[r²SCAN] MgIn2GeN4 in I-42m (remark: without LO-TO splitting): highest Γ-point phonon frequency = 695 cm-1
[r²SCAN] Pd(SeO3)2 in P21/c (remark: without LO-TO splitting): highest Γ-point phonon frequency = 805 cm-1
[r2SCAN+U] rhombohedral RbFe(SeO3)(SeO4) in R-3m (remark: has imaginary modes; without LO-TO splitting): highest Γ-point phonon frequency = 972 cm-1
[r2SCAN+U] AlMoO(PO4)2 in P4/ncc (remark: without LO-TO splitting): highest Γ-point phonon frequency = 1268 cm-1
[r2SCAN+rVV10] monoclinic Sr4Bi2O in P21/m (remark: without LO-TO splitting): highest Γ-point phonon frequency = 414 cm-1
[r²SCAN] BaMn2O4(O2)2 in Fddd (remark: without LO-TO splitting): highest Γ-point phonon frequency = 1142 cm-1
[r2SCAN+rVV10] monoclinic SrCa5Sb4 in C2/m (remark: has imaginary modes; without LO-TO splitting): highest Γ-point phonon frequency = 231 cm-1
[r2SCAN+rVV10] triclinic IO3 (diiodine hexaoxide) in P-1 (remark: without LO-TO splitting): highest Γ-point phonon frequency = 908 cm-1
[r2SCAN+rVV10] MgBeTe2 in Pmn21 (remark: without LO-TO splitting): highest Γ-point phonon frequency = 474 cm-1
[r²SCAN] NZP-type CaHf4(PO4)6 (remark: without LO-TO splitting): highest Γ-point phonon frequency = 1243 cm-1
[r²SCAN] tetragonal Sr2CoScPO3 in P4/nmm (remark: without LO-TO splitting): highest Γ-point phonon frequency = 648 cm-1
[r2SCAN+U] triclinic BaLaNiNbO6 in P1 (remark: without LO-TO splitting): highest Γ-point phonon frequency = 759 cm-1
[r²SCAN] rhombohedral cadmium titanium oxide (remark: without LO-TO splitting): highest Γ-point phonon frequency = 693 cm-1 [experimental value: highest zone-centre phonon 694 cm⁻¹ (powder, Raman spectroscopy)]
[r²SCAN] Ag2PdRuF8 in P-1 (remark: without LO-TO splitting): highest Γ-point phonon frequency = 572 cm-1
[r²SCAN] triclinic ZnTaO3 in P-1 (remark: without LO-TO splitting): highest Γ-point phonon frequency = 835 cm-1
[r2SCAN+rVV10] hexagonal Sr5P3F in P63/mcm (remark: has imaginary modes; without LO-TO splitting): highest Γ-point phonon frequency = 267 cm-1
[r²SCAN] monoclinic CuP2TeO8 in P21/m (remark: has imaginary modes; without LO-TO splitting): highest Γ-point phonon frequency = 1218 cm-1
[r²SCAN] cubic Mn (manganese metal) in P4132 (remark: without LO-TO splitting): highest Γ-point phonon frequency = 304 cm-1
[r²SCAN] monoclinic copper niobate (remark: without LO-TO splitting): highest Γ-point phonon frequency = 866 cm-1
[r2SCAN+U] triclinic CrV(PO4)2F2 in P-1 (remark: without LO-TO splitting): highest Γ-point phonon frequency = 1144 cm-1
[r2SCAN+U] orthorhombic NiPt3O6 in Cmmm (remark: has imaginary modes; without LO-TO splitting): highest Γ-point phonon frequency = 751 cm-1
[r2SCAN+U] monoclinic SrMo2O2(P2O7)2 in P21/c (remark: without LO-TO splitting): highest Γ-point phonon frequency = 1236 cm-1
[r2SCAN+rVV10] orthorhombic C6H8BKN4 in Cmc21 (remark: without LO-TO splitting): highest Γ-point phonon frequency = 3243 cm-1
[r²SCAN] tetragonal Zr2FePtBi2 in I-42d (remark: without LO-TO splitting): highest Γ-point phonon frequency = 239 cm-1